According to HSE06, AlN (Fm-3m) (-2% uniaxial strain along [110]) has a V/N of 8.1 A^3/atom. When unstrained AlN (P63mc) is measured, the volume is 10.43 Å³/atom (diffraction).
According to PET-OMat-S (machine-learned potential), K4AuCuAsP (Cm) (at 3 GPa) has a V/N of 25.6 A^3/atom.
At the LDA level, Ru7Si2O12 (C2/c) shows a V/N of 10.1 A^3/atom.
According to HSE06, Pt3Se4 (C2/m) has a V/N of 20.0 A^3/atom.
At the HSE06 level, Ti3VCrN5 (R3m) (+2% biaxial strain in the (0001) plane) (remark: doubtful) shows a V/N of 9.5 A^3/atom.
According to r2SCAN, Sc2Y2GaN5 (R-3m) has a V/N of 12.3 A^3/atom.
According to r2SCAN+D3(BJ), SeO3 (Cmcm) has a V/N of 18.9 A^3/atom. When SeO3 (P-421c) is measured, the volume is 15.32 Å³/atom (diffraction).
According to r2SCAN, TiRu8 (I4/mmm) has a V/N of 13.9 A^3/atom.
At the r2SCAN level, Ni4Sn3Sb (C2/c) shows a V/N of 17.0 A^3/atom.
At the r2SCAN level, Sr2YBiO2Te3 (Cm) (-1.2% biaxial strain in the (001) plane) shows a V/N of 27.6 A^3/atom.
At the r2SCAN level, Al6BAs7 (R3m) (+1.5% biaxial strain in the (0001) plane) shows a V/N of 22.1 A^3/atom.
At the PBEsol level, ordered CdHf0.5Zr0.5N2 (P2/m) shows a V/N of 12.5 A^3/atom.
At the r2SCAN level, brannerite-type ZnV2O6 (C2/m) shows a V/N of 11.0 A^3/atom. In experiments on ZnV2O6 (C2), the volume is 11.07 Å³/atom (diffraction).
According to SevenNet-l3i5 (machine-learned potential), ErZn5 (P6/mmm) has a V/N of 17.0 A^3/atom. In experiments on ErZn5 (P6/mmm), the volume is 17.54 Å³/atom (diffraction).
According to PET-OMAD-S+D3(BJ) (machine-learned potential), C8H20Cu2I2N4S4 (P-1) (-0.75% biaxial strain in the (010) plane) has a V/N of 11.1 A^3/atom. Experiment gives unstrained C8H20Cu2I2N4S4 (P-1) a volume of 12.75 Å³/atom (296 K, diffraction).
According to GFN1-xTB (tight binding), TiS (P-6m2) (at 4 GPa) has a V/N of 15.1 A^3/atom. In experiments on TiS (R-3m) at ambient pressure, the volume is 14.86 Å³/atom (diffraction).